Simulation summary

At the r2SCAN level, Ru8Ga (I4/mmm) shows a volume of 13.7 Å³/atom.
According to r2SCAN+D3(BJ), CTe2 (Cmce) (at 0.5 GPa) has a volume of 32.2 Å³/atom.
At the PBEsol level, rutile-type SiO2 shows a volume of 8.0 Å³/atom. Measurements on SiO2 (P42/mnm) find a volume of 7.75 Å³/atom (diffraction).
At the PBEsol level, Al3Sb2Se (Immm) shows a volume of 21.8 Å³/atom.
At the r2SCAN+D3(BJ) level, CBrN (Pmmn) (at p = 1.5 GPa) shows a volume of 19.3 Å³/atom.
According to PET-OMat-S (machine-learned potential), NaLiSc2S4 (P3m1) (at p = 8 GPa) has a volume of 17.3 Å³/atom.
At the rVV10 level, CSe2 (R-3c) (at p = 1 GPa) shows a volume of 26.0 Å³/atom.
According to SCAN, ScZrRuIn (P4mm) has a volume of 19.3 Å³/atom.
According to PBEsol, Ga7AlP4Sb4 (R3m) has a volume of 24.3 Å³/atom.
At the PBEsol level, V5RuGe2 (P-4m2) (-0.8% uniaxial strain parallel to [100]) shows a volume of 12.9 Å³/atom.
According to r2SCAN, PtP (R-3m) has a volume of 16.5 Å³/atom.
At the r2SCAN level, Y2C electride (R-3m) shows a volume of 23.2 Å³/atom. When it is measured, the volume is 22.71 Å³/atom (diffraction).
At the PBEsol level, Zr4SiCdC2 (P-6m2) shows a volume of 16.8 Å³/atom.
According to r2SCAN, Cu2CdSnTe4 (I-4) has a volume of 30.2 Å³/atom.
According to PBEsol, La2NiAlO6 (R-3) has a volume of 10.9 Å³/atom.
At the r2SCAN level, SnTa2O6 (C2/c) shows a volume of 13.0 Å³/atom. Experimentally, SnTa2O6 (Cc) has a volume of 12.85 Å³/atom (diffraction).